Computed values

In2Ga2STe3 (P3m1), (0001) biaxial strain, ε = -1.5%
functional: r2SCAN+D3(BJ)
volume per atom: 30.1 Å³/atom

MgY2In (Fm-3m)
functional: r2SCAN-L
volume per atom: 26.3 Å³/atom

Sr2Pb (Fm-3m)
functional: r²SCAN
volume per atom: 43.6 Å³/atom
measured: Sr2Pb (Pnma): volume = 38.47 Å³/atom (diffraction)

Sr2Se3 (I41md)
functional: PET-OMat-S (machine-learned potential)
volume per atom: 28.9 Å³/atom